First-principles data

crystal  space group  case  functional  remark  result  observed
monoclinic CoGe8NiPd2  C2, no. 5  -  GGA-PBEsol  -  V/N 15.7 Å³/atom  -
YbPdAs  P-62m  -  TASK  doubtful: the pseudopotential, basis or grid may have caused an error  electronic DOS in a window of about ±0.2 eV centered on the Fermi energy 0.464 states/eV per atom  -
Ca2Au2Ag3  C2/m  -  PET-MAD-S 1.6 (machine-learned potential)  without LO-TO splitting  top zone-centre optical mode 184 cm^-1  -
CsSiS3  P-1  -  PET-OMat-S (machine-learned potential)  without LO-TO splitting  top zone-centre optical mode 544 cm^-1  -
WC-type CMo  -  +2% [1-100] uniaxial strain  r²SCAN  -  c-axis length 2.810 Å; calculated density 8.569 g/cm^3; mean nearest-neighbour distance 2.195 Å; minimum first-shell coordination distance d_min of C 2.195 Å; distance from C to its farthest first-shell neighbor 2.211 Å; mean lateral strain ε_lat -0.394 %  unstrained CMo (WC type, P-6m2): density = 8.774 g/cm³ (298 K, theoretical, from lattice constants); unstrained CMo (γ, P-6m2): a = 2.898, c = 2.809 Å (x-ray diffraction)
orthorhombic CoSe5Ta  Cmcm, no. 63  -  rVV10  without LO-TO splitting  top zone-centre optical mode 238 cm^-1  -
cubic Fe7RhSi4V4  P-43m, no. 215  -  r²SCAN  doubtful  ΔE_f -0.35 eV/atom  -
monoclinic Cd6SSe2Te3  Pm, no. 6  -  r²SCAN  -  m_e* 0.10 m₀  -
HfPd8  I4/mmm  -  HSE  -  softest optical mode frequency at q = 0 (negative if unstable) 99.25 cm^-1  -
trigonal Cd2MnO3  P-3m1, no. 164  -  PET-OMat-S (machine-learned potential)  -  Hill-averaged shear modulus G_H 47.06 GPa; isotropic Young's modulus in the Voigt–Reuss–Hill (VRH) scheme 125.8 GPa; elastic tensor component C11 195.9 GPa; elastic tensor component C12 99.44 GPa; elastic tensor component C13 92.23 GPa; elastic tensor component C33 198.8 GPa  -
hexagonal CaIrO3  P6322, no. 182  +1.5% biaxial (0001) strain at constant perpendicular cell length  OFR2  -  computed band gap 0.00 eV  unstrained CaIrO3 (post-perovskite, Cmcm): band gap = 0.34 eV (resistivity)
cubic BaRhSi  P213, no. 198  -  SevenNet-0 (machine-learned potential)  -  V/N 24.7 Å³/atom  -
NiAs-type TeZr  P63/mmc, no. 194  -  r²SCAN  -  V/N 24.1 Å³/atom  volume = 22.49 Å³/atom (diffraction)
Ca2PdZn2  Immm  -  MS-B86bl  -  electronic DOS in a window of about ±0.2 eV centered on the Fermi energy 0.555 states/eV per atom  -
tetragonal BaPb3Rh  I4mm, no. 107  -  PET-OMat-S (machine-learned potential)  -  ΔE_f -0.36 eV/atom  -
stannite-type CdCu2S4Sn  -  -  GGA-PBEsol  -  V/N 20.8 Å³/atom  -